[PET-OMAD-S+D3(BJ) (machine-learned potential)] RbKZrCl6 in I-4: elastic stiffness c44 = 7.34 GPa, polycrystalline Poisson's ratio ν (Hill average) = 0.332, isotropic aggregate V_P = 3.029 km/s, polycrystalline shear wave velocity = 1.520 km/s, Θ_D (elastic) = 171.0 K
[PBEsol] Ta3V7FeAl in No. 156, with the lattice vectors of Ta3Mn7FeAl: density of states within about 0.4 eV of the Fermi energy = 0.873 states/eV per atom
[PET-OMat-S (machine-learned potential)] HfZr4Zn5 in P4/mmm, -0.8% uniaxial strain along [100]: average volume per atom = 18.5 Å3/atom
[SOGGA] Ba2Ca2Zn2AsPBi2 in No. 8: heat of formation = -0.82 eV atom⁻¹
[optB88-vdW] CrRu2MgZn in Pmmn: density of states within about 0.4 eV of the Fermi energy = 0.797 states/eV per atom
[r2SCAN] NaZnSb in P4/nmm, +1.5% biaxial strain in the (001) plane: a-axis lattice constant = 4.488 Å, c lattice constant = 7.346 Å, mass density = 4.717 g cm⁻³, ⟨d_NN⟩ = 2.922 Å, minimum first-shell distance around Sb = 2.776 Å, maximum distance from Sb to its first-shell neighbors = 2.776 Å [expt.: unstrained NaZnSb (P4/nmm): a = 4.442 Å]
[SOGGA] In2Ge2S7 in No. 227, at a pressure of 6 GPa: average volume per atom = 18.8 Å3/atom
[HSE06] Mn2FePt9 in No. 164: average volume per atom = 14.9 Å3/atom